Computed values

Task: estimate the DFT-PBEsol result for Ti$_{3}$C$_{2}$ MXene (P6$_{3}$/mmc, hexagonal).
Answer: volume 12.0 Å³ per atom

Experiment gives SrF2 (Fm-3m) a volume of 15.54 Å³/atom (diffraction).
Task: estimate the PET-OMat-S (machine-learned potential) result for cubic SrF2 (Fm-3m).
Answer: volume 16.8 Å³ per atom

When FeSe (P4/nmm) at ambient pressure is measured, the volume is 19.65 Å³/atom (293 K, diffraction).
Q: What does DFT (LDA) give for orthorhombic iron(II) selenide (Cmme, orthorhombic) (pressure: 4 GPa)?
A: The volume is 16.2 Å³ per atom.

In experiments on BPO4 (I-4), the volume is 10.38 Å³/atom (diffraction).
Task: estimate the PET-MAD-S 1.6 (machine-learned potential) result for cristobalite-type boron phosphate.
Answer: volume 10.6 Å³ per atom

When Sr2MnWO6 (P21/c) is measured, the volume is 12.92 Å³/atom (diffraction).
Q: What does DFT (LDA) give for cubic double perovskite Sr2MnWO6 (remark: doubtful)?
A: The volume is 11.3 Å³ per atom.

Task: estimate the DFT-PBE result for Si4GeC3 (P-43m) (-3% biaxial strain in the (110) plane).
Answer: volume 12.4 Å³ per atom

Task: estimate the DFT (LDA) result for ZrTiSn2 (Pmn21) (-0.75% biaxial strain in the (010) plane).
Answer: volume 20.3 Å³ per atom

Task: estimate the EAM (force field) result for tetragonal FeCo$_{2}$PtAl$_{8}$ (P4/mmm, tetragonal) (pressure: 4 GPa).
Answer: volume 16.3 Å³ per atom

Q: What does PET-OMat-S (machine-learned potential) give for CaPbTi2S6 (P4/mmm)?
A: The volume is 21.5 Å³ per atom.

Task: estimate the MACE-MPA-0 (machine-learned potential) result for rhombohedral Mn$_{2}$CoAgSb$_{2}$ (R3m, rhombohedral) (ε_[11$\bar{2}$0] = -3%, uniaxial).
Answer: volume 19.3 Å³ per atom

Q: What does DFT (LDA) give for trigonal Pb$_{6}$SeS$_{2}$Te$_{3}$ (P31m, trigonal)?
A: The volume is 37.1 Å³ per atom.

In the lab, PbSe (Fm-3m) shows a volume of 28.67 Å³/atom (298 K, diffraction).
Q: What does DFT-PBEsol give for rock-salt lead(II) selenide (Fm$\bar{3}$m, cubic)?
A: The volume is 28.4 Å³ per atom.